Calculated properties

crystal & space group & case & lab value & functional & volume [Å³/atom] \\
\hline
SiH8 & I-4m2 & - & - & rev-vdW-DF2 & 12.0 \\
CoCrIr₂ & Pmmn & - & - & PBEsol & 12.3 \\
Sn4SeS3 & Pm & -2.4% biaxial strain in the (010) plane & - & HSE06 & 24.6 \\
cubic lead scandium niobate & Fm3̄m & - & - & r2SCAN & 13.5 \\
W2MoSi5C8 & R3m & - & - & r2SCAN & 11.3 \\
GeHg₈ & I4/mmm & - & - & r²SCAN+rVV10+SOC & 23.0 \\
CuMg₂O₆Rh & R3 & +3% [112̄0] uniaxial strain & - & SevenNet-l3i5 (machine-learned potential) & 10.4 \\
MgPb₃Se₂Te₂ & R3m & - & - & PBEsol & 28.9 \\
CoGa₈Ni₃Sr₄ & Cm & - & - & r2SCAN & 20.0 \\
Cu₂FePd₈ & C2/m & (001)-plane biaxial strain: -1% & - & MACE-MPA-0 (machine-learned potential) & 14.5 \\
Hg₂U & P6/mmm & - & volume = 23.00 Å³/atom (diffraction) & HSE06 & 23.1 \\
AgC₂Li & P6̄m2 & - & - & HSE06 & 16.9 \\
Al₉Co₂Sr & P6/mmm & - & - & PBEsol & 17.2 \\
Zr4SnS7Se3 & P3m1 & - & - & rev-vdW-DF2 & 23.4 \\
Ag3Pd3InSb & Imm2 & +1.2% biaxial strain in the (010) plane & - & PBEsol & 17.2 \\
Co₂NiPtTi₂W₂ & Cmmm & - & - & SevenNet-0 (machine-learned potential) & 13.7 \\
silicon telluride & P3̄1m & - & - & r²SCAN+rVV10 & 28.3 \\
Ga₂Pd₃SnSr₃ & Amm2 & - & - & r2SCAN & 23.5 \\
TiV₅W₂ & I4/mmm & - & - & r²SCAN+rVV10 & 14.2 \\
AuCrPt₆ & P4/mmm & AFM, alternating (100) planes & - & r2SCAN & 15.3 \\
vanadium tetrafluoride & P2₁/c & AFM, alternating (001) planes & VF4 (P21/c): volume = 12.83 Å³/atom (diffraction) & rev-vdW-DF2 & 12.6 \\
AsNdPRu₂ & I4mm & - & - & PBEsol & 16.8 \\
Mg₂S₃Sc₂Te₂ & P3̄m1 & - & - & LDA & 24.7 \\
IMgSbSe₂ & C2/m & - & - & PBEsol & 26.8 \\